When ZrC7 in #215 is calculated with r2SCAN, the atomic volume is 8.2 Å^3/atom.
We ran r2SCAN on CaTi2O4 in #63 (spin-orbit: if heavy) and found that its line resistivity at 8 nm linewidth and 300 K (square cross-section, r2SCAN with any spin-orbit coupling correction) is 105.2 micro-ohm cm.
We ran r²SCAN+rVV10 on Rb2SnCl2F2 in #62 and found that its magnetic moment per atom is 0.00 μ_B/atom.
When BaTiNb2N4 in #129 (spin-orbit: if heavy) is calculated with r2SCAN, the logarithmic average phonon frequency ω_log in r2SCAN, including any spin-orbit correction is 21.1 meV, the clean-limit λL (r2SCAN, SOC-corrected where applicable) is 60 nm, the ξ_clean (r²SCAN, incl. spin-orbit coupling correction, if any) is 132 nm, the spread of the SC gap Δ(k) over the FS (r2SCAN, incl. any SOC correction) is 98 %, the electron–phonon coupling constant times mean square phonon energy (r2SCAN, including any spin–orbit correction) is 709 meV² and the pair-breaking current density in the absence of defects is 21 MA/cm².
When LiLuPt2Be8 in #160 (temperature: 300) is calculated with Boltzmann equation in PET-MAD, on a structure that the potential relaxed and DFT didn't, the off-diagonal fraction κOD/κL at room temperature (phonon Boltzmann transport, MLFF) is 7.56 %, the relative contribution of four-phonon processes to the scattering of heat-carrying modes at room temperature, from the Boltzmann transport equation with a machine-learned potential is 6.2 %, the κ-weighted median phonon MFP (MLIP, BTE, 300 K) is 31.8 nm, the κL along a at room temperature (MLIP, BTE) is 3.88 W/m-K, the κph,b (300 K, MLIP + BTE) is 3.88 W/m-K and the phonon thermal conductivity along the c axis at room temperature from the BTE with an ML potential is 2.93 W/m-K.
We ran phonons alone in PBEsol, with the spins held in order, at 300 K on Fe2Ni3Al in Cmmm and found that its resistivity due to electron-phonon scattering at room temperature is 8.07 micro-ohm cm and its electron mean free path due to electron-phonon scattering at room temperature is 16.9 nm.
When Sr2ZnReO6 (I4/m) is measured, the volume is 12.46 Å³/atom (diffraction). When Sr2ZnReO6 in #87 is calculated with r2SCAN, the atomic volume is 12.4 Å^3/atom.
When the (2-11) surface of HgHf2Zr3Ta2O16 in P1 is calculated with r2SCAN, the E_surf is 1.19 J/m².
We ran AMSET without the carriers' screening of phonons (r²SCAN's bands fitted to HSE06's, with spin-orbit coupling) on CaPo in P63/mmc (temperature: 900, bands: hse06, carriers: electrons, doping: 19) and found that its AMSET electron drift mobility at T = 900 K is 13 cm2/V·s, its AMSET electron mobility along the second-best axis at 900 K is 16 cm2/V·s, its fraction of electron scattering due to polar phonons in the pure crystal at 900 K is 96 %, its electron POP scattering rate at 900 K (undoped crystal) is 298.1 per ps, its electron mobility at n = 10¹⁹ cm⁻³ and 900 K (AMSET) is 12 cm2/V·s and its electrical conductivity at an electron concentration of 10¹⁹ cm⁻³ and 900 K (AMSET) is 20 S/cm.
When Mg2Zn3O8H8Br6 in #2 is calculated with HSE06, the theoretical direct gap Eg^dir is 2.38 eV and the bandgap calculated with spin–orbit coupling (SOC) is 2.30 eV.
We ran r2SCAN on Zn3CoS4 in #121 and found that its modulus of rigidity is 35 GPa and its modulus of elasticity in tension is 92 GPa.
When Sc2SnS4 in #62 is calculated with HSE06, the theoretical band-gap energy is 1.62 eV.